Calculated properties

When AlIn<sub>3</sub>O<sub>6</sub> in Cm, monoclinic is calculated with r2SCAN+D3(BJ), the electron effective mass is 0.23 m_e.

We ran PBEsol on Na2SiO3 in Cmc21 and found that its lattice constant a is 10.55 Å, its lattice constant b is 6.097 Å, its lattice constant c is 4.819 Å, its density is 2.616 g/cm³, its mean distance to the nearest neighbour is 1.851 Å and its shortest distance from O to its first shell of neighbours is 1.612 Å. In experiments on it, a = 10.43, b = 6.02, c = 4.81 Å (diffraction, on the paper's own axes) and the density is 2.61 g/cm³ (298 K).

We ran HSE06@PBE on ilmenite-type NaNbO<sub>3</sub> in R-3, rhombohedral and found that its computed band gap is 6.13 eV. Experiment gives NaNbO3 (Pbcm) a band gap of 3.48 eV.

We ran PET-OMat-S (machine-learned potential) on Ag<sub>6</sub>GeS<sub>8</sub>W in Pm, monoclinic and found that its bulk modulus is 46 GPa.

When Ba<sub>2</sub>HfP<sub>4</sub>Zr in P4mm, tetragonal ((001)-plane biaxial strain: +2%) is calculated with PBEsol, the volume is 28.3 Å³/atom.

When NiSbSe<sub>4</sub> in P2/m, monoclinic is calculated with PBE, the volume is 22.7 Å³/atom.

When Li4SrN2 in I41/amd (-0.5% biaxial strain in the (001) plane) is calculated with r2SCAN, the computed band gap is 1.40 eV.

We ran rVV10 on Hf<sub>3</sub>Se<sub>7</sub>TaTe in P3m1, trigonal and found that its density of states within about 0.4 eV of the Fermi level is 0.289 states/eV per atom.

We ran HSE06 on Ge<sub>3</sub>O<sub>8</sub>Si in C2/m, monoclinic ([100] axis strained uniaxially by -0.8%) and found that its computed smallest direct gap is 4.334 eV.

We ran PBE on Fe<sub>3</sub>Pt<sub>2</sub>Re<sub>3</sub> in Amm2, orthorhombic and found that its density of states within about 0.2 eV of the Fermi level is 0.818 states/eV per atom, its spin polarisation near the Fermi level is 39.86 % and its largest spin moment on one atom is 1.832 μB.

We ran PBE+D3(BJ) on HfPtSe2Te2 in Pm and found that its mean distance from the Pt site to its 6 nearest neighbours is 2.665 Å.

When GeC in P63mc (on the lattice of SiC) is calculated with PBE0@PBE, the computed band gap is 3.79 eV.